With PET-OMAD-S (machine-learned potential), we obtain for tetragonal SrBaPb<sub>2</sub>S<sub>6</sub> (I-42m) (external pressure of 2 GPa) an atomic volume of 26.7 A^3/atom.
With DFT-PBE, we obtain for tetragonal Ga<sub>2</sub>AlAs<sub>2</sub>Bi (I-4m2) (fixed Ga<sub>2</sub>AlAs<sub>2</sub>Sb cell) (remark: doubtful) a Voigt–Reuss–Hill shear modulus of 29.29 GPa, a Young's modulus E in the Hill approximation of 75.82 GPa, a C<sub>11</sub> of 103.7 GPa, a C<sub>12</sub> of 35.74 GPa, a C<sub>13</sub> of 46.51 GPa and a C<sub>33</sub> of 88.37 GPa.
Measurements on Ir (Fm-3m) at ambient pressure find a volume of 14.15 Å³/atom (diffraction). Calculations on fcc iridium (Fm-3m) (external pressure of 4.5 GPa) with RPBE yield an atomic volume of 14.5 A^3/atom.
With DFT-r2SCAN, we obtain for cristobalite-type boron phosphate (remark: doubtful) a harmonic mean of the directional hole effective masses of 3.655 m₀.
Calculations on rhombohedral NbMo (R-3m) with DFT (LDA) yield an E<sub>form</sub> of 0.27 eV atom⁻¹.
Calculations on MnCoNi2 (Pmmm) (+0.5% biaxial strain in the (010) plane) with DFT-PBEsol yield an electronic density of states near the Fermi level (within about 0.4 eV) of 1.275 states/eV per atom, a maximum atom-resolved spin moment of 2.872 Bohr magnetons, an energy difference ΔE with respect to the unstrained lattice of 0.383 meV per atom and a mean in-plane stress (negative in compression) of 1.241 GPa.
Calculations on β-LiAsSe<sub>2</sub> with PBE+D3 yield an E<sub>form</sub> of -0.60 eV atom⁻¹.
With DFT-PBE, we obtain for tetragonal FeCo<sub>2</sub>Ni (P4/mmm) an E<sub>form</sub> of -0.03 eV atom⁻¹.